First-principles data

| Crystal | Space group | System | lab value | Functional | Volume [Å³/atom] |
|---|---|---|---|---|---|
| MgPSe$_{3}$ | R-3 | - | volume = 23.91 Å³/atom (diffraction) | SevenNet-0+D3(BJ) (machine-learned potential) | 23 |
| Ag2InSeS2 | Cc | - | - | PET-OMAD-S (machine-learned potential) | 24 |
| Sb$_{2}$AsS$_{2}$ | C2/m | +4.5% biaxial strain parallel to (100) | unstrained Sb2AsS2 (C2/m): volume = 24.04 Å³/atom (diffraction) | rVV10 | 27 |
| 1T-TiTe$_{2}$ | - | -3% biaxial strain parallel to (11-20) | unstrained TiTe2 (P-3m1): volume = 26.76 Å³/atom (diffraction) | optB88-vdW | 27 |
| Sr2ScRuO6 | P4/mmm | P4/mmm order with 67% unlike pairs | - | DFT-r2SCAN | 13 |
| Gd$_{2}$CN$_{2}$O$_{2}$ | P-3m1 | -1.6% biaxial strain parallel to (0001) | - | DFT-r2SCAN | 14 |
| Mg$_{2}$GeO$_{4}$ | P-3m1 | - | Mg2GeO4 (Fd-3m): volume = 10.01 Å³/atom (diffraction) | DFT-PBEsol | 11 |
| TaNb2Ni2Al7 | Cm | +1.5% uniaxial strain along [010] | - | DFT-PBEsol | 15 |